RuB [P-6m2], at 6 GPa | PBEsol+DMFT | largest long-lived d-shell local moment in the paramagnetic state 0.014 μB | largest instantaneous d-shell moment m_inst 1.504 μB | m*/m_band 1.123
chalcopyrite AgAlS2 [I-42d] | TPSS | calculated band gap 2.12 eV; vs expt.: band gap 3.13 eV (single crystal, room-temperature gap)
perovskite KTO, -1% biaxial strain in the (110) plane | r²SCAN | cell volume per atom 12.6 A^3/atom; vs expt.: unstrained KTaO3 (Pm-3m): volume 12.69 Å³/atom (298 K, diffraction)
C₃₄H₄₄ [P-1, No. 2], at 1.5 GPa | rVV10 (remark: doubtful: the cell isn't fully relaxed) | conduction-band effective mass 3.24 m₀
CuIrO₄ [Cmmm, No. 65] | N12 | net magnetic moment μ 0.09 Bohr magnetons per atom
Sn₂Ir [Fm-3m, No. 225] | PET-MAD-S 1.6 (machine-learned potential) | cell volume per atom 21.6 A^3/atom; vs expt.: volume 21.22 Å³/atom (diffraction)
Ga₅N₂PAs₂ [R3m, No. 160] | PBEsol | cell volume per atom 17.4 A^3/atom
RuCoP₂ [P2₁/m, No. 11], -0.5% uniaxial strain along [010] | PBEsol | DOS within ~0.2 eV of E_F 0.425 states/eV per atom
Mo₅W₄Nb [P4/mmm, No. 123] | LDA | cell volume per atom 15.4 A^3/atom
C₁₄H₂₄Pb₂ [C2/m, No. 12] | r²SCAN+D3(BJ) (remark: doubtful) | directional harmonic mean hole mass ⟨1/m_h*⟩⁻¹ 3.245 m₀
ScFe3B2 [P6/mmm] | PET-OMat-S (machine-learned potential) | Voigt–Reuss–Hill shear modulus 75.68 GPa | modulus of elasticity (Hill average) 202.0 GPa | elastic stiffness constant C11 303.6 GPa | elastic stiffness constant C12 179.3 GPa | elastic stiffness constant C13 174.2 GPa | elastic stiffness constant C33 211.5 GPa
Mo₄ZrHfO₁₆ [Pm, No. 6] | HSE06 | calculated band gap 4.66 eV